[r²SCAN+U] KCoPO₄·H₂O (space group No. 7): enthalpy of formation = -1.91 eV/atom
[r²SCAN+U+rVV10] CoP₂I₆ (space group No. 15): enthalpy of formation = -0.07 eV/atom
[r²SCAN+U] Cs₂CaCoO₄ (space group No. 31): enthalpy of formation = -1.79 eV/atom
[r2SCAN meta-GGA] RhNb₃Se₆ (space group No. 182): enthalpy of formation = -0.92 eV/atom
[r2SCAN meta-GGA] Cs₄CaCr₃Br₁₂ (space group No. 204): enthalpy of formation = -1.66 eV/atom
[DFT (PBE)] FePd₃ (space group No. 194): enthalpy of formation = -0.10 eV/atom; vs measured: FePd3 (Pm-3m): formation enthalpy -63.99 kJ/mol (high-temperature direct synthesis calorimetry)
[DFT (PBE)] Cs₃Cu₈Se₆ (space group No. 12): enthalpy of formation = -0.46 eV/atom
[r²SCAN+rVV10] FrCsTe (space group No. 216): enthalpy of formation = -1.19 eV/atom
[DFT (PBE)] Hf₂WOs₃ (space group No. 194): enthalpy of formation = -0.36 eV/atom
[r2SCAN meta-GGA] SrAgAs (space group P63/mmc): enthalpy of formation = -0.92 eV/atom
[r²SCAN+U] iron(III) oxyhydroxide (space group No. 14): enthalpy of formation = -1.46 eV/atom; vs measured: FeO(OH) (orthorhombic): formation enthalpy -558.1 kJ/mol (298 K)
[r²SCAN+rVV10] MgBeI₄ (space group No. 112): enthalpy of formation = -0.89 eV/atom
[r²SCAN+rVV10] HgSi₂O₄Cl₂ (space group No. 2): enthalpy of formation = -2.27 eV/atom
[HSEsol] Rb₃K₃Se₄Cl₂ (space group No. 189): enthalpy of formation = -1.35 eV/atom
[r²SCAN+U] AgMo₂F₁₄ (space group No. 2): enthalpy of formation = -2.30 eV/atom
[r²SCAN+U] Li₅Fe₃Ga₂O₁₀ (space group No. 6): enthalpy of formation = -2.06 eV/atom
[r2SCAN meta-GGA] Pd₂ZnAl (space group No. 123): enthalpy of formation = -0.75 eV/atom
[HSE06 hybrid DFT] matlockite-type lead fluoride iodide: enthalpy of formation = -1.55 eV/atom
[r2SCAN meta-GGA] LaPd₃Au₂ (space group No. 191): enthalpy of formation = -0.65 eV/atom
[r2SCAN meta-GGA] La₂Fe₅Co₉Zn₃ (space group No. 160): enthalpy of formation = -0.04 eV/atom
[r2SCAN meta-GGA] Li₇TaO₆ (space group No. 146): enthalpy of formation = -2.38 eV/atom
[r2SCAN meta-GGA] A-site-ordered perovskite SrCu₃Sn₄O₁₂: enthalpy of formation = -1.67 eV/atom
[r2SCAN meta-GGA] EuPdAl2 (space group Cmcm): enthalpy of formation = -0.70 eV/atom
[r²SCAN+U] GaVF₃ (space group No. 160): enthalpy of formation = -2.40 eV/atom